Calculated properties

## HfSn2STe2Se3, sheet
PBE results
DOS near E_F (about ±0.4 eV): 0.211 states/eV per atom

## Ta3GeSi5, thin film exposing the (001) face, approximately 13 Å in thickness, {0001}-oriented with respect to the parent hexagonal axes
PBEsol results
DOS near E_F (about ±0.2 eV): 0.630 states/eV per atom

## ZrPI, Te_I in a sheet, dopant: Te, 6.25%
r2SCAN results
vertical height h between the lowest and highest atoms: 3.295 angstrom
mean dopant–neighbour distance over the 3 closest atoms: 2.971 angstrom
change in the in-plane area per atom: -0.560 %

## zinc-blende CdSe (F-43m)
PBE0@PBE results
calculated energy gap: 2.01 eV
lab value: band gap = 1.7 eV (sphalerite, 300 K, direct)

## AuCuFe2Bi2, thin film exposing the (001) face, around 8 angstroms thick, outermost bismuth swapped out for antimony
PBE results
average nearest-neighbor distance ⟨d_NN⟩: 2.700 angstrom
vertical height h between the lowest and highest atoms: 4.725 angstrom
distance from a substituted site to the nearest host atom in the film: 2.786 angstrom

## SnGeSb2Te5(010) (Cm), thickness t = 12.4 Å
MS2 results
remark: doubtful: it includes the strain energy of another functional's geometry
specific surface energy: 0.21 J/m²

## ScAlIn2O6 (R3), Sn_Al, 1 of 4 replaced
PBE results
calculated largest energy gap near the Fermi level: 2.338 eV
calculated energy of the lowest unoccupied state relative to the highest occupied state: 0.000 eV

## InGaAlSb3(11-20) (P3m1), thickness t = 4.4 Å
PW91 results
remark: doubtful: it includes the strain energy of another functional's geometry
specific surface energy: 0.35 J/m²

## Sc3InN4 (I4/mmm), (100) surface, 6.8 Å film
AM05 results
remark: doubtful: it includes the strain energy of another functional's geometry
specific surface energy: 1.19 J/m²

## EuS(110) (Fm-3m), thickness t = 6.1 Å
HSE03 results
total magnetic moment per atom: 3.50 Bohr magnetons per atom

## Cd3SSe2 (P-3m1), neutral Vac_S, calculated in a cell of 24 atoms
PBE results
DOS near E_F (about ±0.4 eV): 0.143 states/eV per atom

## CsTlIBr2 (P4/mmm)
MACE-MPA-0 (machine-learned potential) results
Debye temperature from elastic wave velocities: 102.4 K

## PbSiC2 (P-4m2)
PBEsol results
a-axis lattice constant: 3.362 angstrom
c lattice constant: 4.858 angstrom
density: 7.843 g cm⁻³
average nearest-neighbor distance ⟨d_NN⟩: 2.009 angstrom
mean separation ⟨d⟩ between carbon and its 4 closest neighbors: 2.085 angstrom

## Cr2Br3Cl3, two-dimensional crystal
PBE+rVV10L+U results
calculated energy gap: 2.37 eV

## Ni (R-3m), neutral H_i, in-plane strain: +1.6% biaxial, plane: (111), cell size: 27 atoms, μ_i = μ_i(pure element)
PW91 results
remark: doubtful: it includes the strain energy of another functional's geometry
energy of formation: 0.03 eV

## MoP4(001) (C2/c), thickness t = 5.5 Å
LDA results
remark: doubtful: it includes the strain energy of another functional's geometry
specific surface energy: 1.36 J/m²

## Mn2Co3Ni3 (P-4m2)
PBE results
DOS near E_F (about ±0.4 eV): 1.345 states/eV per atom
highest spin magnetic moment among all atomic sites: 2.896 μB

## PtCo3 (Cmmm)
optB86b-vdW results
DOS near E_F (about ±0.4 eV): 1.187 states/eV per atom
DOS spin polarization near E_F: -58.75 %
highest spin magnetic moment among all atomic sites: 1.773 μB

## 4H-SiC (P63mc), Sb substituting for Si (site 2 of 2), 1 in 16
PBE results
a-axis lattice constant: 3.128 angstrom
c lattice constant: 10.21 angstrom
mean dopant–neighbour distance over the 4 closest atoms: 2.079 angstrom
relative change in volume per atom: 3.095 %

## B2 ScAg (Pm-3m)
LDA results
remark: doubtful: it includes the strain energy of another functional's geometry
formation enthalpy: -0.28 eV/atom
lab value: formation enthalpy = -52.5 kJ/mol

## GeSi3 (Imm2)
r2SCAN results
remark: doubtful: it includes the strain energy of another functional's geometry
formation enthalpy: 0.03 eV/atom

## Ta2Nb3P5 (P-6m2), neutral Vac_P (site 2 of 3), supercell size: 30 atoms, reference: pure elements
PBEsol results
remark: doubtful
energy of formation: 4.17 eV

## In2AlAs3 (I-4m2), neutral Al interstitial, 30-atom cell, from the pure elements
optB88-vdW results
remark: doubtful: it includes the strain energy of another functional's geometry
energy of formation: 3.26 eV

## In5PAs2Sb2(11-20) (R3m), thickness t = 8.9 Å
LDA results
ionization potential: 4.96 eV